Formula  Symmetry  Method  Result  expt.
Ca3Si5Zn7  I4mm  DFT-r2SCAN  ΔH_f -0.32 eV/atom  -
AlBO5Zr  C2/c  DFT-PBE  volumetric mass density 4.70 g/cm³; energy relative to competing phases 93 meV atom⁻¹; atomisation energy per atom 6.82 eV/atom  -
B4Nb3Ta  Pmm2  DFT-PBE  volumetric mass density 9.12 g/cm³; energy relative to competing phases -2 meV atom⁻¹; atomisation energy per atom 7.57 eV/atom; total DOS at the Fermi energy 0.24 per eV per atom  -
aluminum potassium sulfate (KAl(SO4)2)  P-3m1  DFT-r2SCAN  volume 13.6 Å³/atom  KAl(SO4)2 (P321): volume = 12.72 Å³/atom (diffraction)